Simulation summary

compound, space group, case, experiment, method, remark, result
Ba2Mg3Hf2Co2, P2/m, -, -, PET-OMat-S (machine-learned potential), -, mean atomic volume 25.1 A^3/atom
Al5PAs4, I-4m2, "(100)-oriented surface, 4.0-Å-thick slab", -, LDA, -, ionization potential (IP) 5.68 eV
HfTi2ZrS8, P2/m, "As substituting for S (next to 2 Hf and 1 Ti), 12.5% As", -, PBE+D3(BJ), -, lattice parameter a 6.069 angstrom; cell parameter along the b axis 3.456 angstrom; unit-cell parameter c 11.24 angstrom; average distance from the impurity site to the 3 nearest atoms 2.671 angstrom; ΔV_atom/V_atom -1.325 %
CaCuP, P6_3/mmc, -, -, optB88-vdW, -, electronic density of states near the Fermi level (within about 0.2 eV) 0.136 states/eV per atom
TaTiCN, P4/mmm, "neutral Ti vacancy, 32-atom supercell", -, r²SCAN, -, average outward movement of the atoms coordinating the defect site 0.044 angstrom; largest atomic shift in the host crystal 0.082 angstrom
HfZr2S6, P-3m1, "(11-20)-oriented surface, 4.7-Å-thick slab", -, PBEsol, -, specific surface energy 0.11 J/m2
InAlN2, P3m1, "neutral N interstitial, under +1.5% of biaxial strain in the (0001) plane (on the ordered crystal's own axes), 36-atom cell", -, PBE, -, calculated HOMO-LUMO gap 0.000 eV
Zn2SnSiN4, Pc, -, -, PBEsol, -, "relative permittivity εr (electronic contribution, averaged over directions) 6.149; orientationally averaged refractive index in the long-wavelength limit 2.480"
Cs2Nb2I3Br3, Amm2, "Se at the I position (5-fold site), 1/9 substitution", -, r²SCAN, doubtful: it includes the strain energy of another functional's geometry, ΔE_sub 0.34 eV
tetragonal silver indium sulfide, -, "(110)-oriented surface, 8.4-Å-thick slab", bulk AgInS2 (I-42d): band gap = 1.87 eV (300 K), r²SCAN, -, calculated band-gap energy 1.49 eV
gallium selenide (GaSe), P-6m2, "neutral Ga vacancy (site 1 of 2), 32-atom supercell", "undoped GaSe (layered bulk, P-6m2): band gap = 2.1 eV (photoluminescence)", optB88-vdW, -, calculated widest DOS gap near the Fermi level EF 0.236 eV; calculated HOMO-LUMO gap 0.000 eV
AgInSSe, R3m, "(11-20)-oriented surface, 7.7-Å-thick slab", -, PBEsol, -, calculated band-gap energy 1.09 eV
β-tungsten diphosphide, -, -, -, revPBE, doubtful: it includes the strain energy of another functional's geometry, formation enthalpy -0.33 eV per atom
Cu6In3AlGa2O12, P-31m, -, -, PBE, -, mean atomic volume 12.6 A^3/atom
NiCo2SiGe, P-6m2, "(11-20) surface, 5.7 Å film", -, vdW-DF, -, electronic density of states near the Fermi level (within about 0.2 eV) 1.217 states/eV per atom
Bi3SbSeSTe4, -, "neutral Sb-on-Bi antisite (next to 1 Se and 5 Te) in a sheet, 20-atom cell, from the pure elements", -, PET-OMat-S+D3(BJ) (machine-learned potential), -, formation energy E_f 0.20 eV